Simulation summary

TaNbC2 [P321] was studied in GGA-PBEsol, where its theoretical density equals 10.39 g cm⁻³, its ⟨d$_{NN}$⟩ equals 2.154 Å, its a equals 5.244 Å, its lattice constant c equals 5.995 Å and its C–neighbour distance averaged over the 5 closest atoms equals 2.175 Å.

ordered Ga$_{0.5}$Al$_{0.5}$As$_{0.5}$P$_{0.5}$ [#160] (superlattice with a 2 + 2 repeat) was studied in GGA-PBE, where its theoretical density equals 3.786 g cm⁻³, its ⟨d$_{NN}$⟩ equals 2.419 Å, its a equals 3.976 Å, its lattice constant c equals 38.94 Å, its As–neighbour distance averaged over the 4 closest atoms equals 2.461 Å and its P–neighbour distance averaged over the 4 closest atoms equals 2.409 Å.

In2AlGaN4 [I-4] (3 + 3 superlattice) was studied in GGA-PBE, where its theoretical density equals 5.924 g cm⁻³, its ⟨d$_{NN}$⟩ equals 1.999 Å, its a equals 4.784 Å, its lattice constant c equals 28.10 Å, its Al–neighbour distance averaged over the 4 closest atoms equals 1.915 Å and its Ga–neighbour distance averaged over the 4 closest atoms equals 1.977 Å.

ordered Ti$_2$PI$_{0.5}$Br$_{0.5}$ [#187] (superlattice with a 2 + 2 repeat) was studied in GGA-PBE, where its theoretical density equals 5.319 g cm⁻³, its ⟨d$_{NN}$⟩ equals 2.572 Å, its a equals 3.443 Å, its lattice constant c equals 28.00 Å, its Br–neighbour distance averaged over the 6 closest atoms equals 2.765 Å and its I–neighbour distance averaged over the 6 closest atoms equals 2.869 Å.

ordered TiTa$_{0.5}$Nb$_{0.5}$Ru$_2$ [#123] (superlattice with a 2 + 2 repeat) was studied in GGA-PBEsol, where its theoretical density equals 10.87 g cm⁻³.

Cu$_2$MnSnSe$_2$S$_2$ [#42] (superlattice with a 1 + 1 repeat) was studied in GGA-PBE, where its theoretical density equals 4.851 g cm⁻³, its ⟨d$_{NN}$⟩ equals 2.381 Å, its a equals 7.982 Å, its lattice parameter b equals 7.997 Å, its lattice constant c equals 11.21 Å and its S–neighbour distance averaged over the 4 closest atoms equals 2.380 Å.

HfSSe [P63mc] was studied in PBE+D3(BJ), where its theoretical density equals 7.047 g cm⁻³, its ⟨d$_{NN}$⟩ equals 2.595 Å, its a equals 3.567 Å, its lattice constant c equals 12.38 Å and its Hf–neighbour distance averaged over the 6 closest atoms equals 2.620 Å.

NiAuMgZn [#123] (superlattice with a 1 + 1 repeat) was studied in GGA-PBE, where its theoretical density equals 9.453 g cm⁻³, its ⟨d$_{NN}$⟩ equals 2.644 Å, its a equals 4.154 Å, its lattice constant c equals 7.032 Å, its Zn–neighbour distance averaged over the 12 closest atoms equals 2.735 Å and its Mg–neighbour distance averaged over the 12 closest atoms equals 2.856 Å.

Within PBE+D3(BJ), Sn2S2TeSe [P3m1] (1 + 1 superlattice) is found to have a theoretical density of 5.559 g cm⁻³, a ⟨d$_{NN}$⟩ of 2.693 Å, an a of 3.798 Å, a lattice constant c of 12.15 Å, a Se–neighbour distance averaged over the 3 closest atoms of 2.712 Å and a Te–neighbour distance averaged over the 3 closest atoms of 2.918 Å.

Within r²SCAN, YAuSn [#186] is found to have a theoretical density of 9.512 g cm⁻³, a ⟨d$_{NN}$⟩ of 2.865 Å, an a of 4.670 Å, a lattice constant c of 7.481 Å and a Sn–neighbour distance averaged over the 10 closest atoms of 3.109 Å. When it is measured, a = 4.636, c = 7.373 Å (diffraction).

ordered Ta$_{0.5}$Nb$_{0.5}$SF$_2$ [#123] (superlattice with a 2 + 2 repeat) was studied in GGA-PBEsol, where its theoretical density equals 4.481 g cm⁻³, its ⟨d$_{NN}$⟩ equals 2.097 Å, its a equals 4.051 Å, its lattice constant c equals 18.70 Å, its Ta–neighbour distance averaged over the 4 closest atoms equals 2.026 Å and its Nb–neighbour distance averaged over the 4 closest atoms equals 2.026 Å.

tantalum diphosphide [#139] was studied in GGA-PBE, where its theoretical density equals 9.332 g cm⁻³, its ⟨d$_{NN}$⟩ equals 2.676 Å, its a equals 3.275 Å, its lattice constant c equals 8.061 Å and its P–neighbour distance averaged over the 10 closest atoms equals 2.679 Å. In the lab, TaP2 (NbAs2 type, C2/m) shows a density of 8.41 g/cm³.